rhombohedral Na2TiTeO6 (No. 146); hybrid DFT (HSE06); theoretical bandgap energy 4.5 eV
Li3Zn(CO3)(PO4) (P21); DFT (r2SCAN); theoretical bandgap energy 5.2 eV
tetragonal ZnSb2O6 (No. 136); hybrid DFT (HSE06); theoretical bandgap energy 2.8 eV; vs experiment: band gap = 3.35 eV (powder, UV-vis diffuse reflectance)
rhombohedral HfNCl (No. 166); hybrid DFT (HSE06); theoretical bandgap energy 3.2 eV; vs experiment: band gap = 3.5 eV (β, indirect, approximate)
ScRuP (P-62m); DFT (r2SCAN); theoretical bandgap energy 0.0 eV
triclinic Ba17HgCr12S36 (No. 1); hybrid DFT (HSE06); theoretical bandgap energy 1.7 eV
hexagonal Ba3MoN3 (No. 176); hybrid DFT (HSE06); theoretical bandgap energy 0.0 eV
Mg4Ni5Sb4 (R3m); DFT-PBEsol; theoretical bandgap energy 0.0 eV
orthorhombic LiHf2N3 (No. 63); hybrid DFT (HSE06); theoretical bandgap energy 1.5 eV
monoclinic LaWBO6 (No. 4); hybrid DFT (HSE06); theoretical bandgap energy 5.4 eV
rhombohedral Mg3IrO6 (No. 146); DFT (r2SCAN); theoretical bandgap energy 0.7 eV
orthorhombic GaNb3O9 (No. 26); hybrid DFT (HSE06); theoretical bandgap energy 4.0 eV
PtGeS (Pca21); G0W0 with spin-orbit coupling; theoretical bandgap energy 1.4 eV
ScVGe (I4/mmm), no spin; DFT (r2SCAN); theoretical bandgap energy 0.0 eV
orthorhombic NaOH; DFT (r2SCAN); theoretical bandgap energy 3.7 eV
tetragonal InRuO4 (No. 109); DFT (r2SCAN); theoretical bandgap energy 0.5 eV
tetragonal Ba8Sb4H2O (No. 139); G0W0 with spin-orbit coupling; theoretical bandgap energy 1.3 eV
La4AuCl3 (R-3m); hybrid DFT (HSE06); theoretical bandgap energy 0.0 eV
monoclinic TlAsS2 (No. 14); hybrid DFT (HSE06); theoretical bandgap energy 2.2 eV; vs experiment: band gap = 1.8 eV (lorandite)
rhombohedral Ga3O3(AsO4) (No. 160); hybrid DFT (HSE06); theoretical bandgap energy 4.7 eV
orthorhombic AgInTeSe (No. 24); DFT (r2SCAN); theoretical bandgap energy 0.5 eV
hexagonal AlTe (No. 194); hybrid DFT (HSE06); theoretical bandgap energy 1.5 eV
cubic perovskite BaTiO3; hybrid DFT (HSE06); theoretical bandgap energy 3.2 eV; vs experiment: band gap = 3.41 eV (thermal gap from high-temperature equilibrium conductivity (above 600 C), conductivity minimum vs PO2)
Li2CoSnO4 (P2/m); hybrid DFT (HSE06); theoretical bandgap energy 3.5 eV
Co2CrIn (Fm-3m); DFT (r2SCAN); theoretical bandgap energy 0.0 eV
orthorhombic BaRh2Ge4S6 (No. 61); DFT (r2SCAN); theoretical bandgap energy 1.6 eV
hieratite (K2SiF6); hybrid DFT (HSE06); theoretical bandgap energy 10.1 eV; vs experiment: optical gap = 9.6 eV (powder, 7.3 K, exciton peak in synchrotron VUV luminescence excitation spectrum)
monoclinic Sr4LaO(BO3)3 (No. 8); hybrid DFT (HSE06); theoretical bandgap energy 5.8 eV
half-Heusler ScAuSn (F-43m); hybrid DFT (HSE06); theoretical bandgap energy 0.3 eV
tetragonal AgInS2; DD-r2SCANH with spin-orbit coupling; theoretical bandgap energy 1.7 eV; vs experiment: band gap = 1.9 eV (chalcopyrite, 298 K, low-temperature form)
orthorhombic Ba3Ca3Mo2N8 (No. 19); hybrid DFT (HSE06); theoretical bandgap energy 3.3 eV
SmBi3O4Cl4 (P4mm); hybrid DFT (HSE06) (remark: 4f levels left out); theoretical bandgap energy 3.7 eV